Simulation summary

| Crystal | Space group | Case | Theory | Remark | Result | experimental value |
|---|---|---|---|---|---|---|
| tetragonal YPbPS | P4/mmm | - | SevenNet-0 (machine-learned potential) | - | GH 30.04 GPa; Young's modulus E in the Hill approximation 79.00 GPa; stiffness matrix element C11 123.2 GPa; stiffness matrix element C12 72.75 GPa; stiffness matrix element C13 25.33 GPa; stiffness matrix element C33 148.0 GPa | - |
| rhombohedral perovskite potassium metaniobate | - | +1.6% equibiaxial strain in (0001) | PET-OMAD-S (machine-learned potential) | - | V/N 13 A^3/atom | unstrained KNbO3 (P4mm): volume 12.98 Å³/atom (diffraction) |
| monoclinic WMo3S4Se4 | Pm | +2% equibiaxial strain in (001) | DFT (PBE) | - | me* 0.62 mₑ | - |
| SrCd3O4 | Pm-3m | - | LDA+U | doubtful | N(E) within ~0.2 eV of EF 0.034 states/eV per atom | - |